Calculated properties

With HSE06, we obtain for SrZnSi<sub>2</sub>N<sub>4</sub> in I-4, #82 (lattice fixed to that of CaZnSi<sub>2</sub>N<sub>4</sub>) a calculated smallest direct gap of 3.720 eV.
With SCAN+rVV10, we obtain for ordered In<sub>0.25</sub>Ga<sub>0.5</sub>Al<sub>0.25</sub>As in Pmm2, #25 (biaxially strained by +1.6% in the (001) plane) a calculated smallest direct gap of 0.616 eV.
Calculations on ordered Ge<sub>0.25</sub>Si<sub>0.75</sub> in P-4m2, #115 (+3% [100]/[001] shear strain) with MN15 yield a calculated smallest direct gap of 2.311 eV.
With HSEsol, we obtain for In2Ga5Sb7 in R3m a calculated smallest direct gap of 0.419 eV.
Calculations on NaAg<sub>4</sub>Br<sub>5</sub> in I4/mmm, #139 (biaxially strained by -1.6% in the (001) plane) with HSE06 yield a calculated smallest direct gap of 3.632 eV, an energy relative to the unstrained cell of 2.123 meV/atom and a mean in-plane stress, positive in tension of -0.891 GPa.
Calculations on Cs<sub>2</sub>LiScCl<sub>6</sub> in P-3m1, #164 with HSEsol yield a calculated smallest direct gap of 5.456 eV.
Calculations on wolframite-type MgWO4 in P2/c with HSE06 yield a calculated smallest direct gap of 5.039 eV. In experiments on it, the band gap is 4.06 eV (wolframite, monoclinic).
Calculations on PbZn<sub>3</sub>SSe<sub>3</sub> in Pmm2, #25 with LDA yield a calculated smallest direct gap of 1.365 eV.
Calculations on sphalerite zinc telluride (+3% [001]/[110] shear strain) with WC yield a calculated smallest direct gap of 1.134 eV. When unstrained ZnTe (F-43m) is measured, the band gap is 2.3 eV (bulk).
Calculations on CsClF<sub>6</sub> in R-3m, #166 (+2% uniaxial deformation along [11-20]) with HSE06 yield a calculated smallest direct gap of 4.742 eV.
Calculations on ordered In<sub>0.75</sub>Al<sub>0.25</sub>P<sub>0.75</sub>Sb<sub>0.25</sub> in Pmm2, #25 with r²SCAN0 yield a calculated smallest direct gap of 2.155 eV.
Calculations on germanium phosphide (GeP) in R-3m, #166 (lattice fixed to that of SiP) with BEEF-vdW (remark: doubtful: the gap is so narrow that the bands may be crossed or inverted) yield a calculated smallest direct gap of 1.764 eV. In experiments on unstrained GeP (C2/m), the band gap is 0.9 eV.
Calculations on AuCdAlS<sub>3</sub> in Cm, #8 with r²SCAN+SOC yield a calculated smallest direct gap of 0.901 eV.
With LDA, we obtain for Cs<sub>2</sub>LiBiCl<sub>6</sub> in Fm-3m, #225 a calculated smallest direct gap of 3.878 eV.
With HISS, we obtain for Pb<sub>3</sub>SnSe<sub>4</sub> in R-3m, #166 a calculated smallest direct gap of 0.564 eV.
Calculations on ordered Sc<sub>0.75</sub>Ga<sub>0.25</sub>N in Pmmm, #47 (biaxially strained by +2.4% in the (010) plane) with PBEsol yield a calculated smallest direct gap of 0.398 eV.
With HSE06, we obtain for BaSWO6 in P3 a calculated smallest direct gap of 4.710 eV.
Calculations on scheelite-type CaMoO4 in I41/a (-1.5% uniaxial strain along [110]) with MGGAC yield a calculated smallest direct gap of 4.112 eV. In experiments on unstrained CaMoO4 (tetragonal scheelite, I41/a), the band gap is 4.5 eV (single crystal, optical absorption).
Calculations on AlBNAs in R3m, #160 (-3% equibiaxial strain in (11-20), other strain components zero) with HSE06 yield a calculated smallest direct gap of 1.679 eV.
With LDA (VWN), we obtain for 4H-silicon carbide (under 5 GPa) a calculated smallest direct gap of 3.315 eV. Experiment gives SiC (3C, F-43m) at ambient pressure a smallest direct gap of 5.8 eV (X5v-X1c critical point transition, assigned with band calculation, reflectivity).
With MVS, we obtain for BiSb3S6 in Cm (at 1 GPa) a calculated smallest direct gap of 0.878 eV.
Calculations on MgCd4O5 in I4/m (+2% biaxial strain in the (100) plane, other dimensions held) with vdW-DF (remark: doubtful: the gap is so narrow that the bands may be crossed or inverted) yield a calculated smallest direct gap of 1.159 eV.
Calculations on Mg6SeTe5 in R3 with PBEsol+D3(BJ) yield a calculated smallest direct gap of 2.179 eV.
With M06-HF, we obtain for Pb4Cd2S3Se3 in C2/m (+1.5% uniaxial strain along [010]) a calculated smallest direct gap of 5.838 eV.